We ran hybrid DFT (HSE06) on In2SeS (P-6m2, #187) and found that its theoretical widest gap near the Fermi level is 1.349 eV and its theoretical gap between filled and empty levels is 1.349 eV.
When Ga substituting for Cd in Cd2ZnTe3 (Cm, #8) (1/10 substitution) is calculated with rev-vdW-DF2, the theoretical widest gap near the Fermi level is 0.422 eV and the theoretical gap between filled and empty levels is 0.000 eV.
We ran hybrid DFT (HSE06) on N substituting for C (site 2 of 3) in 6H-carborundum (P63mc, #186) (1/24 substitution) and found that its theoretical widest gap near the Fermi level is 2.096 eV and its theoretical gap between filled and empty levels is 0.000 eV. As measured, undoped SiC (6H, P63mc) has a band gap of 2.9 eV (298 K).
When Ta substituting for Hf in hafnium zirconate (I41/a, #88) (1/4 substitution) is calculated with r2SCANh, the theoretical widest gap near the Fermi level is 4.108 eV, the theoretical gap between filled and empty levels is 0.884 eV, the net spin moment of the cell is 0.999 μB and the largest spin moment on one atom is 0.727 μB.
We ran HSE06@PBE on a neutral Ga-on-In antisite defect in InGaS3 (R32, #155) (calculated in a cell of 30 atoms) and found that its theoretical widest gap near the Fermi level is 0.916 eV. Experimentally, undoped InGaS3 (P61) has a band gap of 2.73 eV (imaging spectroscopic ellipsometry).
We ran r2SCAN+D3(BJ) on a neutral Ga-on-As antisite defect (site 3 of 4) in GaB5As6 (Pmm2, #25) (calculated in a cell of 24 atoms) and found that its theoretical widest gap near the Fermi level is 0.364 eV and its theoretical gap between filled and empty levels is 0.000 eV.
We ran vdW-DF-C09 on O substituting for N (next to 4 Al) in GaAlN2 (P-4m2, #115) (12.5% O substitution) and found that its theoretical widest gap near the Fermi level is 2.275 eV and its theoretical gap between filled and empty levels is 0.000 eV.
We ran hybrid DFT (HSE06) on SnGe2N4 (Imma, #74) and found that its theoretical widest gap near the Fermi level is 1.718 eV and its theoretical gap between filled and empty levels is 1.718 eV.
When a neutral missing Ti atom (site 1 of 2) in BaSr2Ti3O9 (P-3m1, #164) (calculated in a cell of 30 atoms) is calculated with DFT (PBE), the theoretical widest gap near the Fermi level is 1.265 eV and the theoretical gap between filled and empty levels is 0.000 eV.
We ran DFT (PBE) on a neutral native Zn interstitial in wurtzite zinc(II) oxide (P63mc, #186) (calculated in a cell of 36 atoms) and found that its theoretical widest gap near the Fermi level is 0.625 eV and its theoretical gap between filled and empty levels is 0.000 eV. As measured, undoped ZnO (P63mc) has a band gap of 3.3 eV (298 K).
We ran PBEsol+D3(BJ) on In substituting for Cd in CdZnTe2 (P3m1, #156) (25% In substitution) and found that its theoretical widest gap near the Fermi level is 0.339 eV and its theoretical gap between filled and empty levels is 0.000 eV.
When Ca substituting for Ba (12-fold site) in Ba3SrNb2O9 (P-3m1, #164) (1/6 substitution) is calculated with hybrid DFT (HSE06), the theoretical widest gap near the Fermi level is 4.385 eV and the theoretical gap between filled and empty levels is 4.385 eV.
When SnSi4C5 (P3m1) is calculated with HSE06@PBE, the theoretical widest gap near the Fermi level is 1.803 eV and the theoretical gap between filled and empty levels is 1.803 eV.
When BVS4 (I-4, #82) is calculated with DFT (PBE), the theoretical widest gap near the Fermi level is 0.552 eV and the theoretical gap between filled and empty levels is 0.552 eV.
We ran PBE0@PBE on a neutral missing Te atom in hexagonal zinc telluride (P63mc, #186) (calculated in a cell of 36 atoms) and found that its theoretical widest gap near the Fermi level is 3.150 eV and its theoretical gap between filled and empty levels is 3.150 eV. In the lab, ZnTe (P63mc) shows a band gap of 2.3 eV (nanostructure, micro-photoluminescence of single nanowires at room temperature).
We ran HSE06@PBE on Mg3ZnO4 (Pm-3m) and found that its theoretical widest gap near the Fermi level is 4.202 eV and its theoretical gap between filled and empty levels is 4.202 eV.
When GeSi5N8 (Pm) is calculated with PBE+D3, the theoretical widest gap near the Fermi level is 3.945 eV and the theoretical gap between filled and empty levels is 3.945 eV.
When a neutral Te-on-Se antisite defect in a sheet of HfSeTe (supercell of 36 atoms at an in-plane biaxial strain of +4.8%) is calculated with WC, the theoretical widest gap near the Fermi level is 0.412 eV and the theoretical gap between filled and empty levels is 0.412 eV.
When WMo3Se3Te5 (P3m1, #156) is calculated with DFT (PBE), the theoretical widest gap near the Fermi level is 0.437 eV and the theoretical gap between filled and empty levels is 0.437 eV.
When CdZnSnO4 (Pmc21, #26) is calculated with LDA+U, the theoretical widest gap near the Fermi level is 0.458 eV and the theoretical gap between filled and empty levels is 0.458 eV.
We ran revPBE on Ga3AlPAs3 (R3m, #160) and found that its theoretical widest gap near the Fermi level is 1.106 eV and its theoretical gap between filled and empty levels is 1.106 eV.
We ran DFT (r2SCAN) on rutile hafnium dioxide and found that its theoretical widest gap near the Fermi level is 4.471 eV and its theoretical gap between filled and empty levels is 4.471 eV. As measured, HfO2 (phase not stated) has a band gap of 6.0 eV.
We ran DFT (PBE) on Se substituting for Sb (site 3 of 5) in GaAl4Sb5 (R3m, #160) (1/20 substitution) (remark: doubtful) and found that its theoretical widest gap near the Fermi level is 0.385 eV. Experiment gives Al0.8Ga0.2Sb (alloy, F-43m) a band gap of 1.49 eV (300 K, cast ingot, p-type 8.6e17 to 2.8e18 cm-3, optical).
We ran hybrid DFT (HSE06) on antimony tritelluride (R-3m, #166) (with -1% equibiaxial strain applied parallel to (0001)) and found that its theoretical widest gap near the Fermi level is 0.283 eV and its theoretical gap between filled and empty levels is 0.283 eV. In the lab, unstrained Sb2Te3 (tetradymite, R-3m) shows a band gap of 0.3 eV (298 K).
We ran rev-vdW-DF2 on a neutral missing Sb atom (site 2 of 3) in GeBiSb3Te7 (P3m1, #156) (calculated in a cell of 36 atoms) and found that its theoretical widest gap near the Fermi level is 0.336 eV and its theoretical gap between filled and empty levels is 0.000 eV.
When P substituting for Se in InGa3SeS3 (P3m1) (1 in 4) is calculated with PBE+D3(BJ) (remark: doubtful: the moment doesn't fit the electron count, so bands are partly filled on this k-mesh), the theoretical widest gap near the Fermi level is 0.636 eV and the theoretical gap between filled and empty levels is 0.000 eV.
We ran DFT (PBEsol) on Ga substituting for Si in diamond cubic Si (Fd-3m) (1 in 54) and found that its theoretical widest gap near the Fermi level is 0.375 eV and its theoretical gap between filled and empty levels is 0.000 eV. Experiment gives undoped Si (diamond, Fd-3m) a band gap of 1.14 eV (298 K).
We ran DFT-LDA on Si substituting for Al (site 1 of 2) in InAl2GaO6 (R3) (12.5% Si) and found that its theoretical widest gap near the Fermi level is 2.620 eV and its theoretical gap between filled and empty levels is 0.000 eV.
When a neutral Si-on-C antisite defect (next to 1 Hf and 3 Si) in HfSiC2 (P63mc, #186) (calculated in a cell of 32 atoms) is calculated with HSE06@PBE, the theoretical widest gap near the Fermi level is 1.363 eV and the theoretical gap between filled and empty levels is 1.363 eV.
We ran HSE06@PBE on Mo substituting for W (next to 6 S) in WSSe (P-6m2, #187) (1/8 substitution) and found that its theoretical widest gap near the Fermi level is 1.237 eV and its theoretical gap between filled and empty levels is 1.237 eV. When WSSe (P3m1) is measured, the optical gap is 1.9 eV (film, 1 layer, 0 K, photoluminescence).
When Al4As3Sb (Pmm2, #25) is calculated with DFT (r2SCAN), the theoretical widest gap near the Fermi level is 1.153 eV and the theoretical gap between filled and empty levels is 1.153 eV.
When Sb substituting for Cd in CdZn3Se4 (P-43m) (1 in 4) is calculated with DFT (PBEsol), the theoretical widest gap near the Fermi level is 0.774 eV and the theoretical gap between filled and empty levels is 0.000 eV. In the lab, CdZn3Se4 (alloy, F-43m) shows a band gap of 2.46 eV (film, 15 K, photoluminescence).